Computed values

With PET-OMat-S (machine-learned potential), we obtain for the chromium phosphide Cr<sub>3</sub>P (space group I-42m, No. 121) a B<sub>0</sub> of 221 GPa.
Calculations on intermetallic TiTaIr<sub>4</sub> (space group F-43m, No. 216) with MACE-MPA-0 (machine-learned potential) yield a B<sub>0</sub> of 272 GPa.
With DFT (PBE), we obtain for ordered Mg<sub>0.75</sub>Zn<sub>0.25</sub>Se (space group P-43m, No. 215) a B<sub>0</sub> of 48 GPa.
With MACE-MPA-0 (machine-learned potential), we obtain for ordered Si<sub>0.5</sub>Ge<sub>0.5</sub> (space group Imm2, No. 44) a B<sub>0</sub> of 79 GPa.
With SCAN, we obtain for 2H-InAs a B<sub>0</sub> of 60 GPa. Experimentally, InAs (F-43m) has a bulk modulus of 58 GPa.
Calculations on B2 RuHf (space group Pm-3m) with DFT (PBE) yield a B<sub>0</sub> of 199 GPa.
With SevenNet-l3i5 (machine-learned potential), we obtain for ordered Na<sub>0.6</sub>K<sub>0.4</sub>F (space group R-3m, No. 166) a B<sub>0</sub> of 35 GPa.
Calculations on ordered Sn<sub>1.5</sub>Ge<sub>1.5</sub>N<sub>4</sub> (space group Imm2, No. 44) with PET-OMat-S+D3(BJ) (machine-learned potential) yield a B<sub>0</sub> of 186 GPa.